First-principles data

Sr2CaSnSe4 in P2/m by WC -> volume 28.1 Å³ per atom
PdTe in R3m by r2SCAN+SOC -> volume 22.8 Å³ per atom [measured: PdTe (P63/mmc): volume = 21.17 Å³/atom (diffraction)]